Computed values

compound  space group  case  functional  remark  E_vac − E_VBM [eV]  lab value
CaZrNi₂Sb₂  R3m, no. 160  (112̄0) face, d_slab = 8.7 Å  DFT (r2SCAN)  -  3.79  -
MgTe₂  Pnnm, no. 58  (0 1 0) face, d_slab = 14.1 Å  DFT (PBEsol)  -  4.75  -
HfSn₂Se₆  R3̄, no. 148  sheet, 2L  HSE06+D3  -  6.72  -
Rb₂TiCl₄Br₂  I4/mmm, no. 139  (1 0 0) face, d_slab = 14.3 Å  DFT (r2SCAN)  -  7.03  -
CdHg₂Zn₂Te₅  R3m, no. 160  (0 1 0) face, d_slab = 4.5 Å  DFT (r2SCAN)  -  5.48  -
KGeF₃  -  (100) film, ~14 Å thick, indexed on the ordered crystal's axes, outermost K replaced by Cs  HISS  -  5.47  -
Cs₂AgAuCl₂Br₄  I4/mmm, no. 139  (1 0 0) face, d_slab = 11.3 Å  DFT (r2SCAN)  -  6.33  -
ScVO₄  P2/c, no. 13  (0 1 0) face, d_slab = 15.6 Å  r²SCAN+rVV10  -  7.93  -
Mg₂CdZn₂Se₅  R3m, no. 160  (112̄0) face, d_slab = 6.2 Å  hybrid DFT (HSE06)  -  6.33  -
Bi2Sb4S4Te5  -  Sn substituting for Bi (next to 2 S and 4 Te) in a sheet, 1 in 4  hybrid DFT (HSE06)  doubtful  5.22  -
SrMg₂P₂O₈  P3̄, no. 147  (101̄1) face, d_slab = 7.8 Å  HSE12s  -  7.82  -
SrO₂  Immm, no. 71  (1 0 0) face, d_slab = 14.7 Å  r²SCAN+D3(BJ)-ATM  -  3.43  -
NaBH4  P42/nmc  (110) surface, 9.0 Å film  TPSS  -  7.28  -
Ga₄AlAs₄Sb  R3m, no. 160  (112̄0) face, d_slab = 8.1 Å  DFT (r2SCAN)  -  5.16  -
HfFeGe  P4/nmm, no. 129  (0 0 1) face, d_slab = 6.2 Å  r²SCAN+rVV10  -  3.63  -
Ti2Pt3Se10  C2/m  sheet, 2 layers  r²SCAN+D3(BJ)  -  5.32  -
Sr2ZnPBi  Cmc21  (100) surface, 8.8 Å film  r²SCAN+rVV10  -  3.56  -
Hf₂SSe₃  P2₁/m, no. 11  sheet, 2L  DFT-LDA  -  5.87  -
CsNiI₃  P6₃/mmc, no. 194  (101̄0) face, d_slab = 20.5 Å  MS-PBEl  not the ground state  4.70  -
CaBiO₂I  Cmcm, no. 63  (1 1 0) face, d_slab = 15.7 Å  DFT (r2SCAN)  -  5.56  -
InAl₄As₃Sb₂  Imm2, no. 44  (0 1 0) face, d_slab = 6.3 Å  hybrid DFT (HSE06)  -  5.28  -
SnO₂  Fd3̄m, no. 227  (0 0 1) face, d_slab = 9.0 Å  DFT (PBEsol)  -  6.39  SnO2 (rutile, P42/mnm): ionisation energy = 8.5 eV
PdF₄  -  (100) film, roughly 12 Å in thickness, outermost F sites occupied by Cl  DFT (r2SCAN)  -  8.26  -
BiSbS₃  C2/m, no. 12  sheet, 2L  rev-vdW-DF2  -  6.00  -